Computed values

When SrInZn2Ga [Imm2] is calculated with GGA-PBEsol, the DOS within ~0.2 eV of E<sub>F</sub> is 0.346 states/eV per atom, the modulus of rigidity (Hill average) is 32.96 GPa, the E<sub>Hill</sub> is 82.70 GPa, the direction-averaged Drude plasma frequency is 5.674 eV, the (ρλ)_avg over directions is 13.76 10⁻¹⁶ Ω m² and the VRH Poisson's ratio is 0.255. We ran GGA-PBEsol on ZrV4W [F-43m] (at 9 GPa) (remark: without LO-TO splitting) and found that its highest Γ-point phonon frequency is 383 1/cm. We ran r²SCAN on Ni<sub>4</sub>TaHfSi<sub>4</sub> [Cmmm] and found that its crystallographic density D<sub>x</sub> is 9.043 g/cm³, its average nearest-neighbour interatomic distance is 2.352 Å, its unit-cell edge length a is 5.148 Å, its unit-cell parameter b is 9.794 Å, its cell parameter along the c axis is 5.146 Å and its average distance between Hf and its 16 nearest neighbours is 2.936 Å. When pseudobrookite Ti<sub>2</sub>MgO<sub>5</sub> is calculated with r²SCAN, the atomic volume is 11.3 Å3/atom. Experimentally, it has a volume of 11.37 Å³/atom (diffraction). We ran GGA-PBEsol on ZnCaK<sub>2</sub>F<sub>6</sub> [Fm-3m] and found that its VRH Poisson's ratio is 0.319, its polycrystalline longitudinal sound velocity is 5.523 km s⁻¹, its polycrystalline transverse sound velocity is 2.848 km s⁻¹ and its θ<sub>D</sub> from elastic constants is 384.4 K. We ran GGA-PBEsol on In<sub>3</sub>Ru [P4<sub>2</sub>/mnm] (+2.4% uniaxial strain along [110], other dimensions held) (remark: without LO-TO splitting) and found that its highest Γ-point phonon frequency is 243 1/cm. When SnNi<sub>2</sub>Hf<sub>2</sub> [Cmmm] is calculated with HSE, the calculated band gap is 0.00 eV. We ran SOGGA on SnCo [P6<sub>3</sub>/mmc] and found that its E<sub>form</sub> is -0.10 eV atom⁻¹. Measurements on SnCo (P6/mmm) find a formation enthalpy of -7 kcal/mol, or -0.152 eV/atom (298 K). We ran HISS on ordered Mg<sub>0.5</sub>Zn<sub>0.25</sub>Cd<sub>0.25</sub>Se [Cm] (+3% biaxial strain in the (010) plane, other dimensions held) and found that its calculated band gap is 2.68 eV. We ran r²SCAN on AgSb<sub>2</sub>Sn [P4mm] and found that its crystallographic density D<sub>x</sub> is 7.937 g/cm³, its average nearest-neighbour interatomic distance is 3.132 Å, its unit-cell edge length a is 3.453 Å, its cell parameter along the c axis is 8.248 Å and its ⟨d<sub>NN</sub>⟩ (Sb site, 12-fold coordination) is 3.328 Å. When Au<sub>3</sub>Hf [R-3m] is calculated with GGA-PBEsol, the calculated band gap is 0.00 eV. We ran DFT-LDA on SnPt<sub>2</sub> [I4/mmm] and found that its DOS within ~0.2 eV of E<sub>F</sub> is 0.353 states/eV per atom and its mean carrier speed at the Fermi energy is 10.27 10⁵ m/s.